DFT results

| Compound | Symmetry | System | lab value | Functional | Remark | Result |
|---|---|---|---|---|---|---|
| 21R-SiC | - | -1% biaxial strain parallel to (0001) | SiC (6H, P63mc): hole mass 1 m_e (p-type, Hall measurements) | PBEsol | - | hole mass (harmonic mean over directions) 0.726 m_e; energy relative to the unstrained cell 3.987 meV/atom; mean in-plane stress, positive in tension -6.208 GPa |
| LiGaC | No. 194 | - | - | MS2 | - | hole mass (harmonic mean over directions) 0.317 m_e; shear modulus (Hill average) 42.73 GPa; Young's modulus (Hill average) 108.8 GPa; elastic constant C11 277.6 GPa; elastic constant C12 169.9 GPa |
| WMoS3Se | No. 8 | -1.5% biaxial strain parallel to (100) | - | r2SCAN+rVV10 | - | hole mass (harmonic mean over directions) 0.771 m_e |
| MgTaNbO6 | P-421m | - | - | PBEsol | - | hole mass (harmonic mean over directions) 1.890 m_e |
| AlB3N4 | Imm2 | at 1.5 GPa | - | GFN1-xTB (tight binding) | doubtful: it relaxed to a cell whose proportions differ from the given one's by over 8% | hole mass (harmonic mean over directions) 1.342 m_e |
| W3MoSe8 | No. 187 | -0.5% biaxial strain parallel to (0001) | - | GFN1-xTB (tight binding) | - | hole mass (harmonic mean over directions) 0.830 m_e; energy relative to the unstrained cell 0.538 meV/atom; mean in-plane stress, positive in tension -0.932 GPa |
| chalcopyrite CuGaTe2 | No. 122 | - | CuGaTe2 (I-42d): hole mass 0.65 m_e (powder, doped, 300 K, density-of-states mass from measured Seebeck and Hall data) | PBE | doubtful: the gap is so narrow that the bands may be inverted | hole mass (harmonic mean over directions) 0.066 m_e |
| Ga2PAs | No. 8 | - | - | PBE | - | hole mass (harmonic mean over directions) 0.130 m_e |